Calculated properties

| Formula | Symmetry | System | Method | Remark | Result | experimental value |
|---|---|---|---|---|---|---|
| MoTe4Br | P-1 | at 4 GPa | MACE-MPA-0+D3(BJ) (machine-learned potential) | doubtful: it relaxed to a cell whose proportions differ from the given one's by over 8% | volume 26 Å³/atom | - |
| ZrPtS2Se2 | P-3m1 | - | DFT (LDA) | doubtful: it includes the strain energy of another functional's geometry | energy of formation -1.0 eV/atom | - |
| AgAu2 | Cmcm | -1% biaxial strain in the (001) plane | DFT-PBE | - | density of states within about 0.2 eV of the Fermi level 0.290 states/eV per atom; energy relative to the unstrained cell 1.356 meV/atom; mean in-plane stress, positive in tension -1.199 GPa | - |
| Nb2WMoSe8 | Imm2 | -1.5% biaxial strain in the (010) plane | PBE+D3(BJ) | - | longest distance from Nb to its first shell of neighbours 2.572 Å; strain normal to the (010) plane 0.574 % | - |
| Al4N3P | P-6m2 | - | PBE+D3(BJ) | - | volume 13 Å³/atom | - |
| RbS2VO7 | P1 | - | PBE+U | - | largest spin moment on one atom 1.900 μB | - |
| ZrAl | P4/mmm | -0.8% uniaxial strain along [001] | DFT-PBEsol | - | density of states within about 0.2 eV of the Fermi level 0.749 states/eV per atom; mean Fermi velocity 4.886 10⁵ m/s; energy relative to the unstrained cell 0.429 meV/atom; uniaxial stress, positive in tension -0.919 GPa | - |
| Au2HgSn | P-6m2 | at 0.5 GPa | DFT (LDA) | - | calculated band gap 0.0 eV | - |
| Sb2Ge3O9 | - | sheet, +1% uniaxial strain in its plane, at right angles to a shortest lattice vector | SevenNet-l3i5 (machine-learned potential) | - | energy relative to the unstrained cell 0.172 meV/atom; uniaxial stress, positive in tension 0.173 N/m | - |
| Cd3BeS3Se | P3m1 | - | DFT (r2SCAN) | - | mean electron mass 0.18 m_e | - |
| ZrSnS4 | - | sheet, on the lattice of ZrSnSe4 | hybrid DFT (HSE06) | - | electron affinity 6.1 eV | - |
| NiCu4 | C2/m | -1% biaxial strain in the (100) plane | DFT (r2SCAN) | - | density of states within about 0.2 eV of the Fermi level 0.407 states/eV per atom | - |
| Ru2PtCuAl2 | P4mm | - | DFT-PBE | not the ground state | lattice constant a 2.954 Å; lattice constant c 9.483 Å; density 10.33 g/cm³; mean distance to the nearest neighbour 2.576 Å | - |
| orthorhombic germanium(II) sulfide | Pnma | +2% uniaxial strain along [001], other dimensions held | GLLB-SC | doubtful | mean electron mass 0.30 m_e | - |
| AgScSe2 | I4_1/amd | -1% uniaxial strain along [110] | DFT-PBE | - | mean transverse strain 0.503 % | - |
| CoPt2Ni2Si4 | P3m1 | -0.5% uniaxial strain along [0001] | SevenNet-0 (machine-learned potential) | - | energy relative to the unstrained cell 0.159 meV/atom; uniaxial stress, positive in tension -0.790 GPa | - |
| hafnium zirconate | Cmmm | - | DFT-PBEsol | without LO-TO splitting | top optical phonon 782 cm-1 | - |
| Ba3MgNb2O9 | P-3m1 | at 2.5 GPa | GLLB-SC | - | calculated band gap 5.3 eV | - |
| Sr2SnHfO6 | P4/mmm | - | TPSS | doubtful: it includes the strain energy of another functional's geometry | energy of formation -2.9 eV/atom | - |
| ScBi2InO6 | R-3 | - | DFT-PBEsol | - | energy of formation -1.9 eV/atom | - |
| HfNi2Si2 | I4/mmm | - | WC | - | density of states within about 0.2 eV of the Fermi level 0.533 states/eV per atom | - |
| KThCuS3 | Cmcm | - | SevenNet-0 (machine-learned potential) | - | energy of formation -1.5 eV/atom | - |
| AlInN2 | Cm | +1.5% biaxial strain in the (001) plane | DFT (r2SCAN) | - | hole mass (harmonic mean over directions) 0.444 m_e | - |
| Pb2ScTaS6 | C2/m | - | SevenNet-l3i5 (machine-learned potential) | without LO-TO splitting | top optical phonon 404 cm-1 | - |
| TaO2H | P4/mmm | on the lattice of TaO2F | DFT (r2SCAN) | - | calculated band gap 2.0 eV | - |
| Ba2SnTiO6 | Fm-3m | - | rSCAN | doubtful: it includes the strain energy of another functional's geometry | energy relative to the P4/mmm structure -10.91 meV/atom | - |
| Nb3VO8 | Cmmm | - | SevenNet-0 (machine-learned potential) | not the ground state; without LO-TO splitting | top optical phonon 630 cm-1 | - |
| Mo6SbSe8 | R-3 | - | PET-OMAD-S (machine-learned potential) | - | shear modulus (Hill average) 34.55 GPa; Young's modulus (Hill average) 88.73 GPa; elastic constant C11 95.63 GPa; elastic constant C12 36.57 GPa; elastic constant C13 47.53 GPa; elastic constant C33 201.2 GPa | - |
| CoNi2Si6 | Immm | -1.5% biaxial strain in the (001) plane, other dimensions held | GFN1-xTB (tight binding) | - | energy relative to the unstrained cell 5.311 meV/atom; mean in-plane stress, positive in tension -4.270 GPa | - |
| Hf4ZrN5 | I4/m | -1.6% biaxial strain in the (001) plane | DFT (r2SCAN) | - | density of states within about 0.2 eV of the Fermi level 0.285 states/eV per atom; energy relative to the unstrained cell 13.73 meV/atom; mean in-plane stress, positive in tension -12.27 GPa | - |
| Li5Co2Fe5O12 | C2 | - | DFT (r2SCAN) | - | largest spin moment on one atom 4.110 μB | - |
| TaSe2 | P63/mmc | at 4 GPa | PBE+D3(BJ) | - | volume 20 Å³/atom | TaSe2 (P63/mmc) at ambient pressure: volume = 21.58 Å³/atom (diffraction) |